Al2As3Ga2Sb (Pmm2, no. 25), (001)-plane biaxial strain: +1.5%
functional: HSE06
atomic volume: 24.8 A^3/atom

anti-ReO3 Cu3N
functional: r2SCAN
atomic volume: 13.6 A^3/atom
experimental value: volume = 13.87 Å³/atom (diffraction)

BiMn2 (P4/nmm, no. 129)
functional: r2SCAN
remark: not the ground state
atomic volume: 20.2 A^3/atom

B3N2P (I-4m2, no. 119), at p = 20 GPa
functional: PET-OMat-S (machine-learned potential)
atomic volume: 7.2 A^3/atom

HfIn2O6Zn (R3, no. 146)
functional: r2SCAN
atomic volume: 12.2 A^3/atom

C3Si5 (Amm2, no. 38), at p = 8 GPa
functional: r2SCAN
atomic volume: 11.6 A^3/atom

Ti2MoPt (Fm-3m)
functional: PBEsol
atomic volume: 15.0 A^3/atom

2-MnP4, (010)-plane biaxial strain: -2%
functional: MACE-MPA-0+D3(BJ) (machine-learned potential)
atomic volume: 13.5 A^3/atom
experimental value: unstrained MnP4 (P-1): volume = 14.61 Å³/atom (diffraction)